DFT results

At the r2SCAN level, monoclinic ScLuAl2Se6 in P2_1/c shows a formation energy of -1.34 eV per atom.
According to WC, cubic PbZrO3 in Pm-3m (at 5 GPa) has a volume of 13.9 Å³ per atom. In the lab, PbZrO3 (Pbam) at ambient pressure shows a volume of 14.25 Å³/atom (300 K, diffraction).
According to SevenNet-0 (machine-learned potential), triclinic NbMo3 in P-1 has a volume of 16.5 Å³ per atom.
According to PBE, trigonal C2Si in P3m1 (-3.6% biaxial strain in the (0001) plane) has a lowest optical phonon at the zone centre (negative if imaginary) of 224.7 cm⁻¹, a mean electronic relative permittivity of 7.004, a long-wavelength refractive index (mean over directions) of 2.647 and a birefringence (extraordinary less ordinary index) of 0.042.
At the PBE level, tetragonal HfZrTi2O8 in I-4 (-1.2% biaxial strain in the (001) plane) shows a volume of 10.8 Å³ per atom.
At the PET-OMat-S (machine-learned potential) level, tetragonal CdZn5As4 in P-42m shows a lowest optical phonon at the zone centre (negative if imaginary) of -43.01 cm⁻¹.
According to r2SCAN, a freestanding sheet of GeTaVS6 (on the lattice of SnTaVS6) has an electron affinity of 5.46 eV.
According to PBE, orthorhombic HfVTi2O8 in Cmmm (remark: doubtful) has a density of states within about 0.4 eV of the Fermi level of 0.266 states/eV per atom and a spin polarisation near the Fermi level of 96.06 %.
According to rev-vdW-DF2, trigonal Sn4C3Ge in P3m1 (-1.2% biaxial strain in the (11-20) plane) has a volume of 18.7 Å³ per atom.
At the LDA level, a freestanding sheet of HfVS4 shows a work function of 5.94 eV.
At the PBEsol level, inverse perovskite LiBaH3 shows a shear modulus (Hill average) of 42.59 GPa, a Young's modulus (Hill average) of 95.28 GPa, an elastic constant C11 of 95.21 GPa, an elastic constant C12 of 14.84 GPa and an elastic constant C44 of 44.27 GPa.
According to PBE0@PBE, InTaO4 in Cmmm (+2% biaxial strain in the (100) plane, other dimensions held) has a computed smallest direct gap of 4.925 eV.
At the PBEsol0 level, trigonal Pb3S2Se in P-3m1 (+1.5% uniaxial strain along [0001], other dimensions held) shows a computed band gap of 1.22 eV.
According to TPSS, trigonal Cd3HgS4 in P3m1 (+1% uniaxial strain along [11-20]) has a computed band gap of 0.69 eV.
At the PBEsol level, tetragonal In2PAs in P-4m2 shows a volume of 26.6 Å³ per atom.
According to r2SCAN, monoclinic TaMo3S6Se2 in Pm (+2% biaxial strain in the (001) plane) (remark: doubtful) has a density of states within about 0.4 eV of the Fermi level of 0.231 states/eV per atom.
According to PBEsol, monoclinic NbW2Mo in Pm (-0.75% uniaxial strain along [100]) has a density of states within about 0.2 eV of the Fermi level of 0.425 states/eV per atom and a mean Fermi velocity of 7.558 10⁵ m/s.
According to PBEsol, hexagonal CoPd in P-6m2 (+2.4% uniaxial strain along [11-20], other dimensions held) has a net magnetic moment of 1.12 μB per atom. As measured, unstrained CoPd (alloy, Fm-3m) has a saturation moment per atom of 1.165 μB (magnetic induction).
According to PET-MAD-S 1.6 (machine-learned potential), cubic B4PN3 in P-43m (remark: without LO-TO splitting) has a highest zone-center phonon frequency of 1163 cm⁻¹.
At the PBEsol level, Ba2SnAs2 in Cmc21 shows a volume of 31.8 Å³ per atom.
At the PBE level, monoclinic Y2TaNbO8 in C2 (+3% uniaxial strain along [010]) shows an energy relative to the unstrained cell of 5.373 meV/atom and a uniaxial stress, positive in tension of 4.694 GPa.
At the PBEsol level, β-Ge3N4 in P63/m (+2.4% uniaxial strain along [1-100]) shows a computed band gap of 1.98 eV.
At the Stillinger-Weber (force field) level, tetragonal Zn2TeSe in P-4m2 (-1% biaxial strain in the (100) plane) shows an energy relative to the unstrained cell of 2.111 meV/atom and a mean in-plane stress, positive in tension of -1.321 GPa.
At the PBE level, monoclinic YGa2N3 in Cm shows a computed band gap of 1.24 eV.